Computed values

Task: estimate the r2SCAN result for Co$_{2}$GaSn$_{3}$ (Fmm2).
Answer: V/N 17.0 Å^3/atom

Q: What does HSE06 give for the (110) facet of bismuth niobate (BiNbO$_{4}$) (Cmc2$_{1}$) (t$_{film}$ = 3.8 Å)?
A: The computed smallest direct gap is 4.401 eV.
Experimentally, BiNbO4 (P-1) has an optical gap of 3.36 eV (at an unstated temperature, by diffuse reflectance, on a polycrystal).

Q: What does PBEsol give for Ba3Sr3BiSb2Cl3 (Cm) (remark: doubtful)?
A: The total (electronic + ionic) dielectric constant is 18.9.

Task: estimate the PET-MAD-S 1.6 (machine-learned potential) result for Zn-site Cd (CdZn) (5-fold site) in SrRh$_{2}$Zn$_{2}$ (Fmmm) (on 1 of 12 sublattice sites).
Answer: substitutional energy 0.66 eV

Q: What does TASK give for the (110) facet of vacancy-ordered double perovskite rubidium hexabromopalladate (t$_{film}$ = 14.6 Å)?
A: The EA is 5.65 eV.

Task: estimate the r²SCAN+rVV10 result for a neutral La vacancy in Ba2La2CoTe2O12 (R-3) (38-atom cell) (remark: doubtful: the run may have ended in a false, metastable or unconverged electronic or spin state).
Answer: total magnetic moment per cell 9 μ_B and maximum site-projected spin moment 3.094 μ_B

Q: What does r²SCAN+SOC give for Al-site Tl (TlAl) in Ti$_{4}$Al (C2/c) (on 1 of 6 sublattice sites) (remark: doubtful: the average over energy may be far from the value at the Fermi level itself, and can even change the other way)?
A: The N(E) within ~0.4 eV of E$_{F}$ is 1.198 states/eV per atom.

Q: What does optB86b-vdW give for the (100) facet of Mg$_{2}$TaN$_{3}$ (Cmc2$_{1}$) (t$_{film}$ = 5.1 Å)?
A: The ionization potential (IP) is 4.73 eV.